Computed values

GGA-PBEsol gives a (11-20) thin film of VSe (vanadium monoselenide) (about 7 Å thick, with S for the outermost Se) a calculated band gap of 0.00 eV.
GGA-PBEsol gives a (110) thin film of Mn1 Rh1 (about 8 Å thick, with Re for the outermost Mn) a density of states within about 0.2 eV of the Fermi level of 1.216 states/eV per atom, a spin polarisation near the Fermi level of 12.90 % and a largest spin moment on one atom of 2.907 μB.
r²SCAN gives ScInGa2N4 (P2/m) (remark: doubtful: it includes the strain energy of another functional's geometry) an energy of formation of -0.57 eV/atom.
Measurements on TiSi2 (Cmcm) find a density of 3.9 g/cm³ (C49). Measurements on TiSi2 (Cmcm) find a = 3.55, b = 13.49, c = 3.55 Å (film, X-ray diffraction, on the paper's own axes). GGA-PBE predicts that C49 titanium disilicide (Cmcm) has a lattice constant a of 3.547 Å, a lattice constant b of 13.56 Å, a lattice constant c of 3.578 Å, a density of 4.016 g/cm³, a mean distance to the nearest neighbour of 2.503 Å and a shortest distance between two atoms of 2.402 Å.
HSE gives the (0001) face of Ag1 Cu3 O2 (R-3m) (9.2 Å film) a calculated smallest direct gap of 2.168 eV.
PET-OMat-S+D3(BJ) (machine-learned potential) gives a sheet of LaOBiS2 (P4/nmm) (1 layer) a cleavage energy of 0.65 J/m2.
GGA-PBE predicts that the (0001) face of Pb2 W1 (P6222) (10.1 Å film) has a density of states within about 0.2 eV of the Fermi level of 0.926 states/eV per atom.
PBE+D3(BJ) predicts that S5 Se3 Sn4 (P3m1) (remark: without LO-TO splitting) has a top optical phonon of 313 cm-1.
PET-OMat-S (machine-learned potential) gives Al3 Co2 In1 Ni2 (I4mm) a transverse speed of sound in a polycrystal of 2.939 km/s and an elastic Debye temperature of 419.5 K.
r²SCAN gives InGaAl2P4 (Pm) a volume of 21.6 Å³/atom.
GGA-PBEsol gives the (11-20) face of Pt1 Rh1 (R-3m) (8.2 Å film) a mean distance to the nearest neighbour of 2.621 Å, a distance between the film's outermost nuclei of 6.678 Å and a shortest distance between two atoms of 2.573 Å.
GGA-PBE predicts that a (11-20) thin film of BiSb (bismuth antimonide) (about 9 Å thick) has an electron affinity of 4.21 eV.
LDA predicts that In1 N2 Sc1 (Pmmn) has a mean electronic relative permittivity of 9.091.
Experimentally, CrN (Fm-3m) has an ordered moment of 2.4 μB (for Cr, in the orthorhombic phase below the Néel point, by neutron diffraction). RPBE gives rock-salt chromium nitride (Fm-3m) (remark: not the ground state) a density of states within about 0.2 eV of the Fermi level of 1.142 states/eV per atom, a mean Fermi velocity of 2.280 10⁵ m/s, a spin polarisation near the Fermi level of 70.63 % and a largest spin moment on one atom of 2.312 μB.
LDA gives MgCu2ZnO4 (Pmmm) a density of states within about 0.4 eV of the Fermi level of 0.333 states/eV per atom.
GGA-PBE predicts that cubic strontium stannate has a lattice constant a of 4.113 Å.
GGA-PBEsol gives Ga substituting for Ti (GaTi) in O6 Si2 Ti1 (C2) (1 in 4) a lattice constant a of 9.345 Å, a lattice constant b of 4.951 Å, a lattice constant c of 5.662 Å, a mean distance from the doped site to its 4 nearest neighbours of 1.819 Å and a change in volume per atom of -0.917 %.
GGA-PBE predicts that the (100) face of Cu1 Ni2 Sn1 (Ama2) (4.2 Å film) (remark: doubtful) has a density of states within about 0.2 eV of the Fermi level of 0.632 states/eV per atom.
GGA-PBE predicts that Pb2TiSnO6 (Fm-3m) has a volume of 13.3 Å³/atom.
Measurements on Au2PbP2 (Cmcm) find a = 3.236, b = 11.371, c = 11.218 Å (diffraction, on the paper's own axes). GGA-PBEsol predicts that Au2PbP2 (Cmcm) has a lattice constant a of 3.244 Å, a lattice constant b of 11.37 Å and a lattice constant c of 11.19 Å.
GGA-PBE gives W substituting for As (WAs) in famatinite-type Cu3AsSe4 (1 in 4) a density of states within about 0.4 eV of the Fermi level of 0.387 states/eV per atom.
SevenNet-l3i5 (machine-learned potential) gives the (100) face of Cu2 Ge2 Sr1 (I4/mmm) (6.3 Å film) a surface energy of 0.79 J/m2.
LDA predicts that the (11-20) face of Mo1 N2 Zr1 (P-6m2) (8.9 Å film) has a work function of 4.08 eV.
optB88-vdW gives N substituting for O (NO) (next to 1 W) in Mo1 O6 W1 (P4/nmm) (1 in 24) a net spin moment of the cell of 1.015 μB and a largest spin moment on one atom of 0.614 μB.
GGA-PBE gives a neutral missing Pt atom (VPt) (next to 8 Al, 5 Pt and 1 Ru) in Al5 Ni1 Pt2 Ru2 (P4mm) (40-atom cell, from the pure elements) a defect formation energy of 1.71 eV.
PBEsol+D3(BJ) gives Cl substituting for O (ClO) (4-fold site) in Na2 O3 Zn2 (P43212) (1 in 12) (remark: doubtful: it includes the strain energy of another functional's geometry) a substitution energy of 2.09 eV.
GGA-PBEsol predicts that a neutral missing B atom (VB) in SrB6 (strontium hexaboride) (Pm-3m) (56-atom cell) (remark: doubtful: the cell isn't fully relaxed) has a calculated gap between filled and empty levels of 0.000 eV.
GGA-PBEsol gives delafossite silver indium oxide (R-3m) (remark: doubtful: the gap is so narrow that the bands may be inverted) a mean electron mass of 0.30 m_e.
optB86b-vdW predicts that Ru2Pt5Ge2Si2 (P3m1) has a calculated band gap of 0.00 eV.
PBE+D3 gives the (100) surface of SnGeO4 (Cmmm) (12.9 Å film) an electron affinity of 7.13 eV.
SevenNet-0 (machine-learned potential) predicts that N substituting for O (site 2 of 5) in B-type Sc2O3 (C2/m) (1 in 18) has a substitution energy of 5.07 eV.
r²SCAN predicts that a neutral missing Zn atom (VZn) in Cd1 O2 Zn1 (P-4m2) (32-atom cell) has a largest spin moment on one atom of 0.228 μB.